{"formula": "SbInSeTe2", "case": "2D sheet", "xc": "DFT (PBE)", "formation energy [eV per atom]": -0.24}
{"formula": "Pb2ZrHfO6", "sg": "Fm-3m", "xc": "revPBE", "calculated smallest direct gap [eV]": 2.483}
{"formula": "FePtPd", "sg": "P3m1", "xc": "PET-OMat-S (machine-learned potential)", "remark": "not the ground state", "formation energy [eV per atom]": -0.13}
{"formula": "ZrSSe", "case": "2D sheet", "xc": "HSE06@PBE", "electron affinity [eV]": 4.86}
{"formula": "La2Co3", "sg": "Cmce", "case": "+3% uniaxial strain along [100]", "xc": "DFT (PBE)", "lattice constant a [Å]": 4.912, "lattice constant b [Å]": 10.41, "lattice constant c [Å]": 7.514, "density [g/cm³]": 7.856, "mean distance to the nearest neighbour [Å]": 2.616, "shortest distance from Co to its first shell of neighbours [Å]": 2.440, "measured": "La2Co3 (Cmce): a = 4.853, b = 10.35, c = 7.801 Å (diffraction, on the paper's own axes)"}
{"formula": "YLuO3", "sg": "R-3c", "xc": "DFT (PBE)", "hole mass (harmonic mean over directions) [m_e]": 0.785}
{"formula": "Pd2Ni2GeSi3", "sg": "Pm", "xc": "DFT (PBEsol)", "formation energy [eV per atom]": -0.51}
{"formula": "rock-salt HfC", "case": "-0.5% biaxial strain in the (110) plane", "xc": "MS2", "density of states within about 0.2 eV of the Fermi level [states/eV per atom]": 0.133}
{"formula": "4H-ZnS", "sg": "P63mc", "case": "+1.6% biaxial strain in the (10-10) plane", "xc": "DFT (PBEsol)", "lattice constant c [Å]": 12.58, "density [g/cm³]": 4.140, "mean distance to the nearest neighbour [Å]": 2.325, "shortest distance from Zn to its first shell of neighbours [Å]": 2.324, "longest distance from Zn to its first shell of neighbours [Å]": 2.344, "strain normal to the (10-10) plane [%]": -1.322, "measured": "unstrained ZnS (4H, P63mc): a = 3.82, c = 12.48 Å; unstrained ZnS (wurtzite, P63mc): density 4.0859 g/cm³ (298 K, X-ray diffraction)"}
{"formula": "V2SnO6", "sg": "R3m", "xc": "PBE+U", "lattice constant a [Å]": 9.966, "lattice constant c [Å]": 14.12}
{"formula": "NiTa2", "sg": "Fm-3m", "xc": "SevenNet-l3i5 (machine-learned potential)", "lowest optical phonon at the zone centre (negative if imaginary) [cm⁻¹]": 138.8}
{"formula": "Hf4ZrSe10", "sg": "P-3m1", "xc": "MACE-MPA-0+D3(BJ) (machine-learned potential)", "volume [Å³ per atom]": 24.0}
{"formula": "Bi2O3", "sg": "R-3c", "case": "on the lattice of Tl2O3", "xc": "HSE03", "calculated smallest direct gap [eV]": 3.120, "measured": "unstrained Bi2O3 (β, tetragonal, P-421c): band gap 2.58 eV"}
{"formula": "Hf3VC2N2", "sg": "P3m1", "xc": "PET-OMAD-S (machine-learned potential)", "formation energy [eV per atom]": -0.80}
{"formula": "rock-salt TiN", "sg": "Fm-3m", "xc": "DFT (PBE)", "density of states within about 0.2 eV of the Fermi level [states/eV per atom]": 0.406, "mean Fermi velocity [10⁵ m/s]": 7.285}
{"formula": "rock-salt NaCl", "case": "on the lattice of AgCl", "xc": "WC", "calculated band gap [eV]": 5.17, "measured": "unstrained NaCl (rock-salt, Fm-3m): band gap 8.5 eV (approximate)"}